Co2CrF6 in P42/mnm by PBE+U → magnetic moment 0.00 Bohr magnetons per atom
barium silver titanium selenide (BaAg2TiSe4) in No. 40 by r2SCAN meta-GGA → ΔE_f -1.13 eV per atom
samarium ruthenium silicide (SmRuSi) in No. 129 by DFT (PBE) → atomic volume 20.1 Å³/atom; vs measured: volume 19.50 Å³/atom (diffraction)
silver aluminum sulfide (AgAlS2) in No. 166 by HSE06 hybrid DFT → calculated minimum direct band gap 2.09 eV; vs measured: AgAlS2 (I-42d): band gap 3.13 eV (single crystal, room-temperature gap)
barium strontium arsenide (BaSr2As2) in No. 62 by r2SCAN meta-GGA → calculated E_gap 1.05 eV
RbRuBr3 in Pm-3m, no spin by r2SCAN+rVV10 → volumetric mass density 5.24 g/cm^3, cohesive energy 3.13 eV per atom, Fermi-level density of states 1.139 per eV per atom
Sr(OH)Cl in P63mc by r2SCAN+rVV10 → atomic volume 18.0 Å³/atom
potassium manganese copper arsenide (KMnCuAs2) in No. 119 by r2SCAN meta-GGA → magnetic moment 0.60 Bohr magnetons per atom